DFT results

## Cl2 Li3 N3 (C2/m), compare: mixture
DFT (PBE) results
volume per atom (PBE): 14.58 Å3/atom
ΔE$_{f}$ (PBE): -0.966 eV per atom

## gallium(I) tetrachloroaluminate (I4$_{1}$/a), compare: mixture
DFT (PBE) results
volume per atom (PBE): 29.06 Å3/atom
ΔE$_{f}$ (PBE): -1.319 eV per atom

## half-Heusler YNiBi (F-43m), compare: mixture
DFT (PBE) results
volume per atom (PBE): 22.81 Å3/atom
ΔE$_{f}$ (PBE): -0.692 eV per atom

## B1 Pd6 Y2 (P4/mmm), compare: structure
DFT (PBE) results
volume per atom (PBE): 16.64 Å3/atom
ΔE$_{f}$ (PBE): -0.790 eV per atom

## RhSn2 (I4/mcm), compare: structure
DFT (PBE) results
volume per atom (PBE): 20.25 Å3/atom
ΔE$_{f}$ (PBE): -0.383 eV per atom
experiment: volume = 19.37 Å³/atom (diffraction)

## Ag1 Ba1 H1 (Cmcm), compare: mixture
DFT (PBE) results
volume per atom (PBE): 25.13 Å3/atom
ΔE$_{f}$ (PBE): -0.341 eV per atom

## Na2AlSi (P4/nmm), compare: mixture
DFT (PBE) results
volume per atom (PBE): 25.06 Å3/atom
ΔE$_{f}$ (PBE): -0.052 eV per atom